When matlockite (PbFCl) (space group P4/nmm) (at 4 GPa) is calculated with GGA-PBEsol, the static k value is 24.3. We ran GGA-PBEsol on beta′-CdAg and found that its K0 is 98 GPa. We ran CHGNet 0.3.0 (machine-learned potential) on ReO3-type WO3 ((110)-plane biaxial strain: +1%) (remark: without LO-TO splitting) and found that its ω_max(Γ) is 533 cm-1. Measurements on SnSe (Fm-3m) find a volume of 27.27 Å³/atom (diffraction). We ran LDA+SOC on rock-salt SnSe (space group Fm-3m) and found that its atomic volume is 25.7 Å3/atom. When ZrGe (space group Fm-3m) is calculated with PET-OMat-S (machine-learned potential), the K0 is 106 GPa. When ZrSiS (space group P4/nmm) (-0.8% [100] uniaxial strain) is calculated with GGA-PBE, the ΔE vs. the undeformed cell is 0.781 meV atom⁻¹ and the applied uniaxial stress (σ > 0 for tension) is -1.761 GPa. We ran GGA-PBEsol on ordered W0.6Mo0.4 (space group C2/m) ((010)-plane biaxial strain: +2%) and found that its density of states within about 0.2 eV of the Fermi energy is 0.531 states/eV per atom. When CoCu2Al (space group Immm) ((001)-plane biaxial strain: +1.5%) is calculated with PET-OMat-S (machine-learned potential), the ΔE vs. the undeformed cell is 5.165 meV atom⁻¹ and the mean biaxial stress (tension positive) is 4.426 GPa. We ran r²SCAN on Al3As2Sb (space group I-4m2) and found that its ΔHf is -0.47 eV atom⁻¹. When MoSi2 (tetragonal, I4/mmm) is measured, the bulk modulus is 191.8 GPa (about 95% dense, 5.991 g/cc). When C40 MoSi2 is calculated with LDA, the K0 is 228 GPa. When Co2Pt3Ni (space group C2/m) ((001)-plane biaxial strain: -0.5%) is calculated with PET-OMat-S (machine-learned potential), the atomic volume is 13.5 Å3/atom. We ran GGA-PBEsol on ordered Cd0.5Zn0.5SnO3 (space group R3) ((10-10)-plane biaxial strain: -0.75%) and found that its calculated band gap is 1.20 eV. When In2GaAs3 (space group Cm) (ordered Cm structure) is calculated with PBEsol+D3(BJ), the E − E(Imm2 ordering) is 6.351 meV atom⁻¹. We ran r2SCAN+rVV10 on a two-dimensional (2D) nanosheet of ordered HfS0.5Se1.5 and found that its directional harmonic mean hole mass ⟨1/mh*⟩⁻¹ is 0.214 m0. We ran GGA-PBEsol on CdMg3Sn2O8 (space group Imm2) (remark: doubtful) and found that its directional harmonic mean hole mass ⟨1/mh*⟩⁻¹ is 2.312 m0. When ordered PbS0.75Se0.25 (space group Cmmm) ((001)-plane biaxial strain: -1.5%) is calculated with GGA-PBE, the ΔE vs. the undeformed cell is 3.914 meV atom⁻¹ and the mean biaxial stress (tension positive) is -1.534 GPa. When HfO2 (monoclinic, P21/c) is measured, the smallest direct gap is 5.61 eV (powder, 300 K, diffuse reflectance). When HfO2 (space group P42/nmc) is calculated with GW (G0W0 from PBE), the calculated minimum vertical band gap is 6.212 eV. When Rb3Ta2NbO9 (space group P-3m1) is calculated with SevenNet-l3i5 (machine-learned potential), the second-order elastic constant C44 is 131.7 GPa. We ran revPBE on WPdSi (space group I4mm) and found that its density of states within about 0.2 eV of the Fermi energy is 0.924 states/eV per atom and its average Fermi velocity is 3.182 10⁵ m/s. Measurements on unstrained MgGeO3 (C2/c) find a volume of 10.88 Å³/atom (293 K, diffraction). We ran MACE-MPA-0 (machine-learned potential) on MgGeO3 (space group R32) ((11-20)-plane biaxial strain: -1.6%) and found that its atomic volume is 9.8 Å3/atom. As measured, unstrained BN (P63/mmc) has a volume of 9.04 Å³/atom (diffraction). When h-BN (+3% [11-20] uniaxial strain) is calculated with LDA, the atomic volume is 8.7 Å3/atom. We ran GGA-PBE on ordered K0.5Li0.5BiO3 (space group R3) (with the lattice vectors of KLiNb2O6) (remark: doubtful) and found that its directional harmonic mean hole mass ⟨1/mh*⟩⁻¹ is 2.432 m0. We ran r²SCAN on FePtPdNi (space group Pmmm) (at 16 GPa) and found that its density of states within about 0.2 eV of the Fermi energy is 0.609 states/eV per atom, its average Fermi velocity is 3.940 10⁵ m/s, its spin polarization ratio near the Fermi energy is -55.99 % and its highest spin magnetic moment among all atomic sites is 3.379 μB. We ran GGA-PBE on CuPt-ordered Ga0.5Al0.5As (+3.6% [0001] uniaxial strain) and found that its atomic volume is 24.2 Å3/atom.